Computed values

* CuAg3O2 (space group No. 166), S-on-O substitution (SO), 1 out of 8: HSE06 hybrid DFT calculated widest gap in the density of states around E_F 1.410 eV, calculated E_gap (HOMO-LUMO) 1.410 eV
* ZnCd5Te6 (space group No. 146): B3LYP calculated widest gap in the density of states around E_F 1.868 eV, calculated E_gap (HOMO-LUMO) 1.868 eV
* ZrSeTe, sheet: HSE06 hybrid DFT calculated widest gap in the density of states around E_F 0.448 eV, calculated E_gap (HOMO-LUMO) 0.448 eV
* BaP2O4H4 (space group No. 68): HSE06+D3(BJ) calculated widest gap in the density of states around E_F 6.567 eV, calculated E_gap (HOMO-LUMO) 6.567 eV
* CuAsO4 (space group No. 15): HSE06 hybrid DFT calculated widest gap in the density of states around E_F 2.733 eV, calculated E_gap (HOMO-LUMO) 2.733 eV
* AgLa3SiSe7 (space group No. 173): CAM-B3LYP calculated widest gap in the density of states around E_F 5.395 eV, calculated E_gap (HOMO-LUMO) 5.395 eV
* Zn3Hg3CdTe7 (space group No. 160), neutral antisite Hg on the Zn sublattice (HgZn) (site 3 of 3), 42-atom host supercell: r2SCAN meta-GGA calculated widest gap in the density of states around E_F 0.296 eV, calculated E_gap (HOMO-LUMO) 0.296 eV
* In5Ga3P8 (space group Cm), neutral O interstitial, 32-atom cell: HSEsol calculated widest gap in the density of states around E_F 1.702 eV, calculated E_gap (HOMO-LUMO) 1.702 eV
* rock-salt NaH: AM05 calculated widest gap in the density of states around E_F 3.690 eV, calculated E_gap (HOMO-LUMO) 3.690 eV
* Zn2Cd3S2Te3 (space group No. 44), neutral Cd monovacancy (VCd) (site 1 of 3), 30-atom host supercell: HISS calculated widest gap in the density of states around E_F 1.398 eV, calculated E_gap (HOMO-LUMO) 1.398 eV
* orthorhombic AgCNS: DD-RSH-CAM calculated widest gap in the density of states around E_F 4.710 eV, calculated E_gap (HOMO-LUMO) 4.710 eV [experimental value: AgCNS (C2/c): band gap = 3.4 eV (powder, nanostructure, diffuse reflectance)]
* chalcopyrite-type SnZnSb2: HSE06 hybrid DFT calculated widest gap in the density of states around E_F 0.447 eV, calculated E_gap (HOMO-LUMO) 0.447 eV [experimental value: band gap = 0.4 eV (chalcopyrite, 298 K)]
* Al2B4N5P (space group No. 1): MVS calculated widest gap in the density of states around E_F 2.260 eV, calculated E_gap (HOMO-LUMO) 2.260 eV
* MgHg2Te3 (space group P3m1): HSE06 hybrid DFT calculated widest gap in the density of states around E_F 0.518 eV, calculated E_gap (HOMO-LUMO) 0.518 eV
* SnMg2SiN4 (space group No. 121), P-on-N substitution (PN), 5% P doping: HSE06 hybrid DFT calculated widest gap in the density of states around E_F 2.091 eV, calculated E_gap (HOMO-LUMO) 2.091 eV
* VLuO4 (space group No. 15): r2SCAN+rVV10 calculated widest gap in the density of states around E_F 2.932 eV, calculated E_gap (HOMO-LUMO) 2.932 eV [experimental value: VLuO4 (I41/amd): band gap = 3.76 eV (optical absorption)]
* AlIn2P3 (space group No. 20), neutral P monovacancy (VP) (next to 2 Al and 2 In), 24-atom host supercell: HSE06 hybrid DFT calculated widest gap in the density of states around E_F 0.891 eV, calculated E_gap (HOMO-LUMO) 0.000 eV
* MgBa2TeO6 (space group No. 225): r2SCAN meta-GGA calculated widest gap in the density of states around E_F 2.906 eV, calculated E_gap (HOMO-LUMO) 2.906 eV
* PrSF (space group No. 129), O-on-F substitution (OF), 12.5% O doping: HSE06 hybrid DFT calculated widest gap in the density of states around E_F 1.894 eV, calculated E_gap (HOMO-LUMO) 0.000 eV [experimental value: undoped PrSF (tetragonal, PbFCl type, P4/nmm): optical gap = 2.6 eV (diffuse reflectance)]
* scheelite ZrGeO4, Mn-on-Ge substitution (MnGe), 12.5% Mn doping: HSE06 hybrid DFT calculated widest gap in the density of states around E_F 2.997 eV, calculated E_gap (HOMO-LUMO) 2.997 eV, total magnetization of the cell 3 μB, maximum local spin moment 2.620 μB
* CdTe (space group No. 136), I-on-Te substitution (ITe), 1 out of 16: WC calculated widest gap in the density of states around E_F 0.651 eV, calculated E_gap (HOMO-LUMO) 0.000 eV [experimental value: undoped CdTe (zincblende, F-43m): band gap = 1.49 eV (298 K, direct)]
* scrutinyite (PbO2): CAM-B3LYP (remark: doubtful) calculated widest gap in the density of states around E_F 2.843 eV, calculated E_gap (HOMO-LUMO) 2.843 eV [experimental value: PbO2 (β, P42/mnm): optical gap = 1.7 eV]
* chalcopyrite CdGeP2: DFT-LDA calculated widest gap in the density of states around E_F 0.662 eV, calculated E_gap (HOMO-LUMO) 0.662 eV [experimental value: band gap = 1.8 eV]
* Li2ClBr (space group No. 115), neutral antisite Br on the Cl sublattice (BrCl), 32-atom host supercell: HSE06 hybrid DFT calculated widest gap in the density of states around E_F 6.488 eV, calculated E_gap (HOMO-LUMO) 6.488 eV